DFT results

## Ti2TaNbGe2 (P-4m2), fixed Sc2TaNbGe2 cell
HSE results
theoretical bandgap: 0.00 eV

## Sr2La2Ag2SeS5 (Cm)
DD-r²SCANH+SOC results
theoretical bandgap: 2.40 eV

## BaNi2P2 (I4/mmm), +3.6% biaxial strain in (001), no Poisson relaxation
HSE12 results
remark: doubtful: it relaxed to a cell whose proportions differ from the given one's by over 8%
theoretical bandgap: 0.00 eV
expt.: unstrained BaNi2P2 (122 type, I4/mmm): band gap 0 eV (a metal, no gap)

## CsCl-type VRu
HISS results
theoretical bandgap: 0.00 eV
expt.: band gap 0 eV (CsCl type, a metal, no gap)

## AlRhF6 (R-3)
GGA-PBEsol results
theoretical bandgap: 1.80 eV

## SrHSCl (P6_3mc)
HSE results
theoretical bandgap: 5.18 eV

## Ba2ZrTiO6 (Fm-3m), uniaxial [111] strain of -1.5%
r²SCAN0+SOC results
theoretical bandgap: 4.88 eV
expt.: unstrained Ba2ZrTiO6 (alloy, Pm-3m): band gap 3.3 eV (diffuse reflectance)

## Ta2Al3 (Fdd2)
SOGGA results
theoretical bandgap: 0.00 eV

## Al3AsSb2 (I-4m2)
HSE results
theoretical bandgap: 1.62 eV

## Ca2HgO2Cl2 (C2/m)
HSE results
theoretical bandgap: 4.94 eV

## GaTaO4 (C2/m), fixed InTaO4 cell
GW (G₀W₀@r²SCAN) results
theoretical bandgap: 5.12 eV
expt.: unstrained GaTaO4 (P2/c): band gap 4.61 eV (powder, diffuse reflectance)

## Ti2AlC MAX phase (P63/mmc)
TM results
theoretical bandgap: 0.00 eV
expt.: band gap 0 eV (MAX phase, a metal, no gap)